Calculated properties

## barium strontium hafnium oxide (BaSrHf2O6) (P4/mmm), P4/mmm-ordered, unlike-pair fraction 67%
HSE06@PBE results
calculated E_gap: 5.44 eV

## nickel cobalt oxide (NiCoO2) (R-3m)
revPBE results
calculated E_gap: 0.00 eV

## cesium yttrium bromide (Cs3YBr6) (Fm-3m), 6 GPa
PBE0 results
calculated E_gap: 6.26 eV

## pyrochlore O7Y2Zr2, (001)-plane biaxial strain: -2.4%
r²SCAN+rVV10 results
calculated E_gap: 3.14 eV

## SiGe5N8 (Pm), +1.5% shear strain between [010] and [001]
GLLB-SC results
calculated E_gap: 4.18 eV

## ordered MnSe0.5Te0.5 (P2/m), uniaxial strain ∥ [001]: +3%
HSE06 results
calculated E_gap: 1.11 eV
measured: MnSe0.5Te0.5 (alloy, P63mc): band gap 2.7 eV (film, UV-visible optical transmission)

## O6Si2Ti (C2), uniaxial strain ∥ [010]: +0.8%
LDA results
calculated E_gap: 4.25 eV

## O4SiTi (P2)
WC results
calculated E_gap: 3.97 eV

## As3LaO8 (Cm), 3 GPa
HSE06@PBE results
calculated E_gap: 2.18 eV

## NbO4Sb (P-1), at the lattice parameters of AsNbO4
HSE06@PBE results
calculated E_gap: 3.83 eV
measured: unstrained NbO4Sb (Pna21): band gap 3.12 eV (powder)

## cadmium magnesium zinc telluride (CdMgZn2Te4) (Pmm2)
PBE+D3(BJ) results
calculated E_gap: 1.34 eV

## α-quartz O2Si, (0001)-plane biaxial strain: +1%
r²SCAN+D3(BJ)-ATM results
calculated E_gap: 6.60 eV
measured: unstrained O2Si (quartz, P3121): band gap 9.0 eV (approximate)

## gallium aluminum oxide (GaAlO3) (Pmn2_1)
HSE06@PBE results
calculated E_gap: 4.36 eV
measured: GaAlO3 (alloy, R-3c): band gap 6.45 eV (film, XPS energy-loss onset)

## sodium vanadium oxide (Na3VO4) (I-42m)
r²SCAN+D3(BJ)-ATM results
calculated E_gap: 4.32 eV

## C2HfNZr2 (P3m1)
LDA results
calculated E_gap: 0.00 eV

## Al4C2Ge (R3m)
PBEsol results
calculated E_gap: 0.00 eV

## cesium lithium lutetium chloride (Cs2LiLuCl6) (R-3m)
mBJ results
calculated E_gap: 6.80 eV

## cubic perovskite AlBiO3
revPBE results
calculated E_gap: 1.50 eV

## NaNbO2S (P4/mmm)
PBEsol results
calculated E_gap: 0.89 eV

## CuPt-ordered GaP0.5As0.5
PBE0@PBE results
calculated E_gap: 2.47 eV
measured: GaP0.5As0.5 (alloy, F-43m): band gap 2.0 eV (300 K)

## HfO6PbSrTi (Pmm2), uniaxial strain ∥ [100]: -2.4%
LDA results
calculated E_gap: 2.27 eV

## calcium platinum phosphide (CaPt2P2) (I4/mmm)
PBEsol results
calculated E_gap: 0.00 eV

## cadmium zinc selenide (CdZn2Se3) (Cm), ordered, space group Imm2
LDA results
calculated E_gap: 0.60 eV

## GeHfO8Si2 (P3m1)
r2SCAN results
calculated E_gap: 4.78 eV